Computed values

MoBrCl3 (Immm) / HSEsol / theoretical E_g 1.14 eV
potassium calcium carbonate fluoride (P-6m2) / HSE06 / theoretical E_g 6.09 eV
Cs2PtIrO4 (C2/m) / r2SCAN / theoretical E_g 0.00 eV
NaBiO2 (P42mc) / HSE06 / theoretical E_g 2.38 eV
Cd4Ga3Al5S16 (I-4) / r2SCANh / theoretical E_g 3.70 eV
Cs2GeBr6 (Fm-3m) / r2SCAN+rVV10 / theoretical E_g 1.05 eV
Ba2Cu2Cd2S5 (C2/m) / HSE06 / theoretical E_g 2.19 eV; vs expt.: band gap 2.21 eV (UV-vis diffuse reflectance)
KCuTe (P63/mmc) / HSE06 / theoretical E_g 1.58 eV
TlV5Se8 (Cm) / r2SCAN / theoretical E_g 0.14 eV
LaTh2PS4 (Pmc21) / r2SCAN / theoretical E_g 0.49 eV
K2MoO4 (Fd-3m) / HSE06 / theoretical E_g 6.29 eV
CsInBr3 (P21/c) / r2SCAN+rVV10 / theoretical E_g 0.95 eV
cadmium silicon phosphide chalcopyrite / DD-r2SCANH with spin-orbit coupling / theoretical E_g 2.06 eV; vs expt.: band gap 2.2 eV
RuSi4P4 (P21) / r2SCAN / theoretical E_g 1.35 eV; vs expt.: RuSi4P4 (P1): band gap 1.9 eV (powder, diffuse reflectance)
SrInGaAs2 (P-3m1) / r2SCAN+rVV10 / theoretical E_g 0.00 eV
CsCr2NSe2 (Pmm2) / PBE / theoretical E_g 0.14 eV